First-principles data

CIn2NSc4 (P-3m1, No. 164) by PET-MAD-S 1.6 (machine-learned potential) -> enthalpy of formation -1.0 eV atom⁻¹
AlSeZr (P4/nmm, No. 129) by r²SCAN -> mean atomic volume 20 A^3/atom
Cd3Hg5S6Se2 (P3m1) by MACE-MPA-0 (machine-learned potential) -> C44 11.76 GPa, Poisson's ratio (Hill) 0.362, speed of sound (longitudinal, polycrystalline) 3.193 km/s, transverse sound velocity vt of the polycrystalline aggregate 1.484 km/s, elastic-constant Debye temperature TD 164.3 K
Bi2CdSr2 (Cmc21, No. 36), with the lattice vectors of Sr2MgBi2 by rev-vdW-DF2 (remark: doubtful: the gap is so narrow that the bands may be crossed or inverted) -> calculated minimum direct band gap 0.053 eV
In2AlGaS4 (Cm), +1% biaxial strain in the (010) plane, other dimensions held by r2SCAN+SOC -> strain-induced change in total energy 1.208 meV atom⁻¹, average of the two in-plane principal stresses (tension taken as positive) 0.785 GPa
BiHf2NaO6 (R3, No. 146) by TASK -> harmonic mean of the directional hole effective masses 4.116 m_0
BiIn2Sb (P-4m2, No. 115) by PET-OMAD-S (machine-learned potential) -> transverse sound velocity vt of the polycrystalline aggregate 1.656 km/s, elastic-constant Debye temperature TD 166.3 K
AlKSeTe (I212121, No. 24), with the lattice vectors of AgAlSeTe by r²SCAN -> mean NN distance 2.483 Å, ⟨d⟩ from the K site to its 4 NNs 3.004 Å
Ag2Pt2Zn (I4/mmm, No. 139) by r²SCAN -> mean atomic volume 16 A^3/atom
PdInNiSn2 (P3m1) by HSE -> enthalpy of formation -0.3 eV atom⁻¹
Ba4Ga3In3Si2 (Imm2, No. 44) by vdW-DF2 -> mean density of states in a window of roughly ±0.4 eV centred on EF 0.560 states/eV per atom
Al2Ru4TiW (P4/mmm, No. 123) by GGA-PBEsol (remark: without LO-TO splitting) -> highest optical phonon frequency at Γ 376 cm-1
FeGaInMn (Pmmm, No. 47), under biaxial strain of -3% in the (010) plane by SevenNet-l3i5 (machine-learned potential) (remark: doubtful: it relaxed to a cell whose proportions differ from the given one's by over 8%) -> lowest Γ-point phonon frequency excluding acoustic modes (imaginary reported as negative) 82.29 cm-1
A15 AuTa3 (Pm-3n, No. 223) by DFT-LDA -> mean atomic volume 17 A^3/atom; vs experiment: volume = 17.78 Å³/atom (diffraction)
HfO8SrV2 (C2/m, No. 12), +1.5% uniaxial strain parallel to [001] by PET-OMat-S (machine-learned potential) -> strain-induced change in total energy 0.787 meV atom⁻¹, longitudinal stress in uniaxial tension (+) or compression (−) 1.035 GPa
Pb3Se3SnTe (R3m, No. 160) by HSE -> mean atomic volume 34 A^3/atom
VTiCN (R-3m) by HSE (remark: doubtful: it includes the strain energy of another functional's geometry) -> enthalpy of formation -1.1 eV atom⁻¹
Ge2As2Te5 (P-3m1) by GGA-PBEsol -> calculated bandgap energy 0.3 eV
C2GeSi4Sn5 (Cm, No. 8) by PET-MAD-S 1.6 (machine-learned potential) (remark: without LO-TO splitting) -> highest optical phonon frequency at Γ 787 cm-1
ordered Si0.5Ge0.5 (Pmma, No. 51) by HSE (remark: doubtful: it includes the strain energy of another functional's geometry) -> E − EZB -2.77 meV atom⁻¹
SrCaCu2Ga2 (P-3m1) by PET-OMAD-S (machine-learned potential) -> lowest Γ-point phonon frequency excluding acoustic modes (imaginary reported as negative) 78.99 cm-1
AgNi3 (Pm-3m, No. 221) by r2SCAN+SOC -> net magnetic moment μ 0.4 μB per atom
Hg6S2Se5Zn (R3m, No. 160), +3.38% shear deformation between [0001] and [1-100] by Stillinger-Weber (force field) -> lowest Γ-point phonon frequency excluding acoustic modes (imaginary reported as negative) 19.92 cm-1
AlLa2Pt2 (Immm, No. 71) by GGA-PBEsol -> enthalpy of formation -1.0 eV atom⁻¹
Al2Fe7 (P-3m1, No. 164), (0001)-plane biaxial strain: +3.6%, cell clamped out of plane by GGA-PBEsol (remark: without LO-TO splitting) -> highest optical phonon frequency at Γ 345 cm-1
Nb3O12Ta3Zr2 (P1, No. 1) by SevenNet-0 (machine-learned potential) -> transverse sound velocity vt of the polycrystalline aggregate 2.498 km/s, elastic-constant Debye temperature TD 343.3 K
HfIr3Sc2 (P2/m, No. 10) by SG4 -> calculated bandgap energy 0.0 eV
AlB2Ga2P5 (R3m, No. 160) by r²SCAN -> mean atomic volume 17 A^3/atom
ordered Mo0.25W0.75Te2 (P-6m2, No. 187) by r2SCAN+rVV10 -> calculated bandgap energy 1.1 eV
C4MoTa2W (Pmm2, No. 25) by GGA-PBEsol -> room-temperature resistivity 57 micro-ohm cm
CaNiS2 (Cmcm, No. 63) by GGA-PBEsol -> density 3.539 g/cm^3, mean NN distance 2.331 Å, cell parameter a 3.832 Å, cell length b 18.98 Å, c-axis lattice parameter 4.203 Å, average distance from the S site to the atoms in its nearest-neighbour shell 2.170 Å
PbSiSn8 (I-4, No. 82), with the lattice vectors of Sn8GeSi by PET-OMAD-S (machine-learned potential) (remark: without LO-TO splitting) -> highest optical phonon frequency at Γ 330 cm-1